First-principles data

compound & space group & case & measured & theory & remark & result \\
\hline
monoclinic ZrS$_3$ (zirconium trisulfide) & P2$_1$/m & +4.5% [001]/[010] shear strain & unstrained ZrS3 (ZrSe3 type, P21/m): smallest direct gap 2.57 eV (single crystal, E perpendicular to b, optical absorption) & DD-RSH-CAM & - & theoretical E$_g$^dir 2.210 eV \\
TaMn4Au & F-43m & - & - & HSE06 hybrid DFT & doubtful & K$_0$ 94 GPa \\
FeRhAu & P4/nmm & - & - & DFT-LDA & - & theoretical bandgap energy 0.0 eV \\
trigonal Sn$_3$Pt$_2$S$_{10}$ & P$\bar{3}$m1 & - & - & rev-vdW-DF2 & doubtful: the gap is so narrow that the bands may be inverted & direction-averaged hole mass m$_h$ (harmonic mean) 0.981 m_e \\
ReTe2Cl12 & P-1 & - & - & HSE06 hybrid DFT & - & net magnetic moment μ 0.2 μB/atom \\
C3Cl3N3 & C2/c & - & - & HSE06+D3(BJ) & - & conduction-band effective mass 2.19 m_e \\
tetragonal YSc$_2$AlC & P4/mmm & - & - & HSE06 hybrid DFT & - & elastic modulus C$_{33}$ 226.4 GPa; elastic modulus C$_{44}$ 75.24 GPa; VRH Poisson's ratio 0.169; polycrystalline P-wave velocity 7.609 km/s; v$_t$ (polycrystal) 4.802 km/s; Debye temperature Θ$_D$ from the average sound velocity 580.9 K \\
hexagonal ZrN (zirconium nitride) & P$\bar{6}$2m & lattice parameters set to ZrO values & unstrained ZrN (Fm-3m): bulk modulus 248 GPa & DFT (PBEsol) & - & K$_0$ 233 GPa \\
tetragonal K$_2$ZrPoO$_6$ & P4/mmm & P4/mmm-type order, 67% pairs of dissimilar atoms & - & r2SCAN meta-GGA & - & mean density of states in a window of roughly ±0.4 eV centred on E$_F$ 0.300 states/eV per atom; relative energy vs. Fm$\bar{3}$m ordering 40.80 meV per atom \\
Ca2ScO3F & P4/nmm & - & - & DD-r²SCANH & - & theoretical E$_g$^dir 6.747 eV \\
α-zinc phosphide & P4$_2$/nmc & external pressure of 20 GPa & Zn3P2 (P42/nmc) at ambient pressure: volume 18.59 Å³/atom (diffraction) & r2SCAN meta-GGA & - & cell volume per atom 15 Å^3/atom \\
trigonal TaMoCN & P3m1 & - & - & DFT (PBEsol) & - & ΔH$_f$ -0.6 eV per atom \\
trigonal Hf$_3$PtSe$_8$ & P$\bar{3}$m1 & - & - & HSE06+D3(BJ) & - & theoretical bandgap energy 0.8 eV \\
Cr2Al9 & P21/c & - & - & r2SCAN meta-GGA & - & ρ 3.448 g/cc; mean nearest-neighbour (NN) spacing 2.545 Å; lattice parameter along the a axis 5.034 Å; b-axis lattice constant 7.383 Å; c-axis length 8.994 Å; β angle of the conventional unit cell 92.04 ° \\
tetragonal RbSnTe$_2$ & I4/mcm & lattice parameters set to KSnTe$_2$ values & - & HLE17 & - & mean density of states in a window of roughly ±0.2 eV centred on E$_F$ 0.365 states/eV per atom \\
IrS2 & P42/mnm & - & IrS2 (Pnma): volume 16.54 Å³/atom (diffraction) & DFT-LDA & - & cell volume per atom 17 Å^3/atom \\
tetragonal FePt$_4$Ni$_4$ & I4/mmm & -1.6% [100] uniaxial strain & - & vdW-DF2 & - & net magnetic moment μ 0.7 μB/atom \\
rhombohedral InSbSeTe$_2$ & R3m & - & - & PET-OMAD-S+D3(BJ) (machine-learned potential) & - & cell volume per atom 27 Å^3/atom \\
tetragonal Mg$_2$AuInS$_4$ & I$\bar{4}$2m & - & - & HSE06 hybrid DFT & - & cell volume per atom 23 Å^3/atom \\
HfAl2Ga6 & P6/mmm & - & - & r²SCAN-L & - & cell volume per atom 17 Å^3/atom \\
monoclinic Sc$_4$SbTe$_4$ & C2/m & - & - & PET-OMAD-S (machine-learned potential) & - & cell volume per atom 27 Å^3/atom \\
B2 plutonium monosulfide & - & - & PuS (Fm-3m): band gap 0.24 eV & HSE06 hybrid DFT & - & theoretical bandgap energy 0.0 eV \\
Sr3Cd2SnGe & C2/c & - & - & r2SCAN meta-GGA & - & ρ 5.014 g/cc; mean nearest-neighbour (NN) spacing 3.012 Å; lattice parameter along the a axis 6.743 Å; b-axis lattice constant 19.79 Å; c-axis length 6.748 Å; β angle of the conventional unit cell 92.32 ° \\
tetragonal Ti$_3$Co$_4$Al & P4/mmm & - & - & EAM (force field) & - & elastic modulus C$_{11}$ 195.6 GPa; elastic modulus C$_{12}$ 39.73 GPa; elastic modulus C$_{13}$ 121.5 GPa; elastic modulus C$_{33}$ 117.7 GPa; elastic modulus C$_{44}$ 75.76 GPa \\
tetragonal InN (indium nitride) & P4$_2$/mnm & - & InN (P63mc): formation enthalpy -4.2 kcal/mol, or -0.0911 eV/atom (298 K) & DFT-LDA & - & ΔH$_f$ -0.3 eV per atom \\
HfNbSe4 & P-3m1 & - & - & r²SCAN+rVV10 & - & mean density of states in a window of roughly ±0.4 eV centred on E$_F$ 0.355 states/eV per atom; VRH shear modulus G 27.40 GPa; E$_{Hill}$ 66.47 GPa; elastic modulus C$_{11}$ 130.8 GPa; elastic modulus C$_{12}$ 27.74 GPa; elastic modulus C$_{13}$ 10.65 GPa \\
tetragonal Pb$_4$HgTe$_5$ & I4/mmm & - & - & PET-MAD-S 1.6 (machine-learned potential) & - & elastic modulus C$_{44}$ 10.66 GPa; VRH Poisson's ratio 0.286 \\
WMo2Ni2 & I4mm & -2.4% uniaxial strain along [001] & - & r2SCAN meta-GGA & - & lattice parameter along the a axis 3.149 Å; c-axis length 13.60 Å; ρ 12.14 g/cc; mean nearest-neighbour (NN) spacing 2.513 Å; d$_{min}$(Ni–first shell) 2.464 Å; first-shell Ni bond distance (max.) 3.149 Å \\
cubic Laves phase LaNi$_2$ & - & - & - & optPBE-vdW & - & VRH Poisson's ratio 0.374; polycrystalline P-wave velocity 4.013 km/s; v$_t$ (polycrystal) 1.803 km/s; Debye temperature Θ$_D$ from the average sound velocity 235.6 K \\
tetragonal YHfSb & P4/nmm & - & - & r2SCAN meta-GGA & - & theoretical bandgap energy 0.0 eV \\
PdTiNi2Ge2 & P-6m2 & - & - & PET-OMat-S (machine-learned potential) & - & cell volume per atom 14 Å^3/atom \\
rhombohedral Sn$_4$SO$_7$ & R3 & +3% [0001]/[1$\bar{1}$00] shear strain & - & PET-OMat-S+D3(BJ) (machine-learned potential) & - & strain energy 2.708 meV per atom; τ$_{shear}$ 2.326 GPa \\